Measurements on Sn2Rh (I4/mcm) find a volume of 19.37 Å³/atom (diffraction). Calculations on Sn₂Rh (Fm-3m, cubic) with rev-vdW-DF2 yield an atomic volume of 23 Å³/atom. Calculations on ZrP₂O₆F₂ (P-3m1, trigonal) ((0001) biaxial strain, ε = +1%) with HSE06+D3(BJ) yield an atomic volume of 14 Å³/atom. With SevenNet-l3i5 (machine-learned potential), we obtain for Sn₂ZnNiO₆ (R3, rhombohedral) an atomic volume of 12 Å³/atom. Calculations on LaC (I4/mmm) with DFT (PBEsol) yield an atomic volume of 19 Å³/atom. Calculations on BeMgCd2Te4 (P-42m) with DFT (r2SCAN) yield an atomic volume of 31 Å³/atom. With PET-OMat-S (machine-learned potential), we obtain for Ca₂Sr₂Sb₂S (I4/mmm, tetragonal) an atomic volume of 33 Å³/atom. With PET-MAD-S 1.6 (machine-learned potential), we obtain for InGa2B2Sb5 (R3m) an atomic volume of 25 Å³/atom. As measured, PtSi (Pnma) has a volume of 14.79 Å³/atom (diffraction). Calculations on PtSi (Pm-3m) with PET-MAD-S 1.6 (machine-learned potential) yield an atomic volume of 14 Å³/atom. With DFT (LDA), we obtain for GaV₄MgC₂ (P-6m2, hexagonal) an atomic volume of 12 Å³/atom. Calculations on LaCu4Zn2 (I4/mmm) with DFT (LDA) yield an atomic volume of 14 Å³/atom. Calculations on AuAg₂TeSe₃Br (Cm, monoclinic) with hybrid DFT (HSE06) yield an atomic volume of 29 Å³/atom. Experiment gives PdS2 (Pbca) a volume of 18.99 Å³/atom (diffraction). Calculations on 1T-PdS₂ (P-3m1, trigonal) with r2SCAN+D3(BJ) yield an atomic volume of 17 Å³/atom. With HISS, we obtain for AlGaPd (F-43m, cubic) an atomic volume of 17 Å³/atom. With hybrid DFT (HSE06), we obtain for Cd3Hg2Zn3S8 (P3m1) (at 3 GPa) an atomic volume of 22 Å³/atom. With DFT (PBEsol), we obtain for PtNi3Al4 (Cmmm) an atomic volume of 12 Å³/atom. With hybrid DFT (HSE06), we obtain for WNbMoAl (P4mm) an atomic volume of 16 Å³/atom. Experiment gives PtV (P4/mmm) a volume of 14.08 Å³/atom (diffraction). Calculations on L10 PtV with vdW-DF2 yield an atomic volume of 15 Å³/atom. With WC, we obtain for TiSrCl₆ (R-3m, rhombohedral) (remark: doubtful: it relaxed to a cell whose proportions differ from the given one's by over 8%) an atomic volume of 39 Å³/atom. With DFT (LDA), we obtain for VGaF6 (R-3) (+1.5% biaxial strain in the (0001) plane) (remark: doubtful: it relaxed to a cell whose proportions differ from the given one's by over 8%) an atomic volume of 11 Å³/atom. In the lab, unstrained W (Im-3m) shows a volume of 15.85 Å³/atom (298 K, diffraction). Calculations on W (Im-3m) (+0.5% uniaxial strain along [111]) with EAM (force field) yield an atomic volume of 16 Å³/atom. With DFT (r2SCAN), we obtain for LaNi2Si2 (I4/mmm) an atomic volume of 16 Å³/atom. Calculations on Li3MoO3F3 (R3) (at 4.5 GPa) with DFT (r2SCAN) yield an atomic volume of 10 Å³/atom. With hybrid DFT (HSE06), we obtain for SnGe7C2 (I-4m2) (+2% biaxial strain in the (100) plane) an atomic volume of 19 Å³/atom. Calculations on ordered Si₀.₅Ge₀.₂₅Sn₀.₂₅ (P3m1, trigonal) ((10-10) biaxial strain, ε = -3%) with DFT (r2SCAN) yield an atomic volume of 23 Å³/atom.